Simulation summary

PBEsol+D3(BJ)-ATM predicts that U2SbN2 [I4/mmm] has a volume of 17.1 Å^3/atom. Experimentally, U2SbN2 (I4/mmm) has a volume of 18.70 Å³/atom (diffraction).

r²SCAN predicts that Cd4STe3 [P-43m] has a volume of 32.6 Å^3/atom.